Simulation summary

TiMo in C2/m | DFT (LDA) | density of states within about 0.2 eV of the Fermi level: 1.366 states/eV per atom
Ti2NbN3 in P-3m1, ε_biax = +2.4% in the (0001) plane, all other strains zero | DFT-PBE (remark: doubtful) | energy relative to the unstrained cell: 20.95 meV/atom
Ba2CuWO6 in Fm-3m | PET-OMat-S (machine-learned potential) | volume: 13.9 Å³/atom; vs lab value: Ba2CuWO6 (I4/m): volume 13.37 Å³/atom (diffraction)
VSnS2Se2, two-dimensional (2D) nanosheet | DFT-PBEsol (remark: doubtful) | work function: 5.37 eV
ordered Al2Se1.5Te1.5 in P2/m, biaxial ε_∥ = -1%, (001) plane | PBE+D3(BJ) | volume: 23.7 Å³/atom
Ag2PdO2 in Immm, biaxial ε_∥ = +2.4%, (001) plane | MACE-MPA-0 (machine-learned potential) | energy relative to the unstrained cell: 7.242 meV/atom | mean in-plane stress, positive in tension: 3.270 GPa
TaW2Mo2C5 in P3m1, at a pressure of 4.5 GPa | DFT-PBE | change in volume: -1.253 %
CuAu-ordered GaAs0.5Sb0.5 in P-4m2, biaxial ε_∥ = +3%, (001) plane | DFT-r2SCAN | energy relative to the unstrained cell: 13.89 meV/atom | mean in-plane stress, positive in tension: 2.766 GPa
CoNi3Si8 in Pmmm, biaxial ε_∥ = -1.5%, (001) plane | DFT-r2SCAN | lattice constant a: 3.733 Å | lattice constant b: 5.235 Å | lattice constant c: 7.660 Å | density: 5.098 g/cm³ | mean distance to the nearest neighbour: 2.286 Å | shortest distance from Ni to its first shell of neighbours: 2.284 Å
AlCu in R-3m | DFT-PBE | density of states within about 0.2 eV of the Fermi level: 0.328 states/eV per atom | mean Fermi velocity: 9.525 10⁵ m/s
ZrSe2 in P-3m1 | GFN1-xTB (tight binding) (remark: doubtful: it relaxed to a cell whose proportions differ from the given one's by over 8%; without LO-TO splitting) | highest zone-center phonon frequency: 187 cm-1
Pb2TiSnO6 in P4/mmm | SevenNet-l3i5+D3(BJ) (machine-learned potential) | elastic constant C44: 79.30 GPa